TiPtSSe3 [Pm, no. 6] by optB88-vdW → volume 21.7 Å³ per atom
TaWCN [Pmn2_1, no. 31] by MACE-MPA-0 (machine-learned potential) (remark: doubtful: it relaxed to a cell whose proportions differ from the given one's by over 8%; without LO-TO splitting) → highest zone-center phonon 545 cm⁻¹
Ba3S2Se [P-3m1, no. 164] by DFT (r2SCAN) → calculated smallest direct gap 2.614 eV
Zr2TaNbO8F2 [P2] by DFT-PBEsol → shear modulus (Hill average) 68.38 GPa, Young's modulus (Hill average) 179.2 GPa, highest zone-centre vibration of the computed cell 893.1 cm⁻¹, energy of mixing from ZrNbO4F and ZrTaO4F in the P2221 structure 0.336 meV/atom, Poisson's ratio (Hill average) 0.311, longitudinal speed of sound in a polycrystal 6.663 km/s
W2InGaO8 [Imm2], at 6 GPa by DFT (r2SCAN) → longest distance from O to its first shell of neighbours 2.163 Å, change in volume -2.536 %
Hf2N2Se [P6_3/mmc, no. 194] by PET-OMat-S (machine-learned potential) → volume 15.1 Å³ per atom
TaMoSi2 [Pmm2, no. 25] by MS1 → density of states within about 0.2 eV of the Fermi level 0.544 states/eV per atom, mean Fermi velocity 4.951 10⁵ m/s
Zr3S3Se2Te [P3m1] by vdW-DF3-opt2 → formation energy -1.46 eV per atom
In5NP3As [Imm2], -3% uniaxial strain along [100] by hybrid DFT (HSE06) → calculated band gap 0.31 eV
Rb2BaSrSb2 [P-4m2] by DFT-PBEsol → electron effective mass 0.21 electron masses
Sr2NiCuP2 [P-6m2, no. 187] by SevenNet-l3i5 (machine-learned potential) → formation energy -0.84 eV per atom
CsPdBr3 [C2/m, no. 12] by DFT-PBEsol → lowest optical phonon at the zone centre (negative if imaginary) 22.78 cm⁻¹
SrPtGa3 [I4mm, no. 107] by HSE12s → density of states within about 0.2 eV of the Fermi level 0.343 states/eV per atom
Rh2CuAl [P4/mmm, no. 123] by HISS (remark: without LO-TO splitting) → highest zone-center phonon 306 cm⁻¹
In3GaAlP5 [Cm, no. 8] by DFT (LDA) (remark: doubtful: it includes the strain energy of another functional's geometry) → formation energy -0.32 eV per atom
LaTiO [P4/nmm] by LAK → formation energy -2.00 eV per atom
orthorhombic YInO3 by SG4 → calculated band gap 2.73 eV; vs experiment: YInO3 (P63cm): band gap = 3.8 eV (powder, diffuse reflectance edge)
Cu3SbS4 [P-43m, no. 215], under uniaxial strain of +1.2% in the [111] direction by DFT (r2SCAN) → lattice constant a 5.382 Å, density 4.693 g/cm³, mean distance to the nearest neighbour 2.310 Å, shortest distance from Cu to its first shell of neighbours 2.286 Å, longest distance from Cu to its first shell of neighbours 2.293 Å, mean transverse strain -0.347 %; vs experiment: unstrained Cu3SbS4 (famatinite, I-42m): density = 4.687 g/cm³ (299 K, X-ray density)
LiLaS2 [R-3m] by hybrid DFT (HSE06) → density 3.793 g/cm³, mean distance to the nearest neighbour 2.837 Å, lattice constant a 4.146 Å, lattice constant c 18.53 Å, mean distance from the S site to its 6 nearest neighbours 2.848 Å
MgAuZn [Imma, no. 74] by optB86b-vdW → volume 17.4 Å³ per atom
HgZn3Te4 [R3m, no. 160] by DFT-PBEsol → lowest optical phonon at the zone centre (negative if imaginary) 22.33 cm⁻¹, mean lattice thermal conductivity at 300 K 2.721 W/(m K), lattice thermal conductivity across the c axis at 300 K 3.320 W/(m K), mean lattice thermal conductivity at 300 K with a single isotope of each element 2.773 W/(m K)
ZnInAlSeS3 [P1] by DFT-PBEsol → formation energy -0.80 eV per atom
Cs2AgRhH6 [P-3m1, no. 164] by DFT-PBEsol (remark: doubtful) → electron effective mass 1.16 electron masses
Ga3Al2As5 [Imm2] by DFT (r2SCAN) → volume 22.8 Å³ per atom
Cd3Zn2SeS3Te [Cm] by DFT-PBEsol → electron effective mass 0.09 electron masses
CsCl-type CoSi, +4.5% shear deformation between [001] and [110] by DFT (r2SCAN) → lowest optical phonon at the zone centre (negative if imaginary) 244.6 cm⁻¹
SrLiZn2Ga [Imm2, no. 44] by DFT (r2SCAN) → formation energy -0.22 eV per atom
MgZn3Se3Te [P3m1] by hybrid DFT (HSE06) → calculated band gap 1.52 eV
Ta4TiW5 [P4/mmm, no. 123] by DFT-PBEsol → elastic constant C33 353.4 GPa, elastic constant C44 67.90 GPa, Poisson's ratio (Hill average) 0.366, longitudinal speed of sound in a polycrystal 4.506 km/s, transverse speed of sound in a polycrystal 2.070 km/s, elastic Debye temperature 273.8 K
PrAuSi [P63mc] by PET-OMat-S (machine-learned potential) (remark: doubtful; without LO-TO splitting) → highest zone-center phonon 289 cm⁻¹
NiPb4 [Fmmm, no. 69] by DFT (r2SCAN) → density of states within about 0.4 eV of the Fermi level 0.565 states/eV per atom, highest zone-centre vibration of the computed cell 132.9 cm⁻¹
wurtzite MgTe [P63mc], -1.5% biaxial strain in the (0001) plane by rSCAN → calculated band gap 3.10 eV; vs experiment: unstrained MgTe (β, wurtzite, P63mc): band gap = 3.49 eV (direct)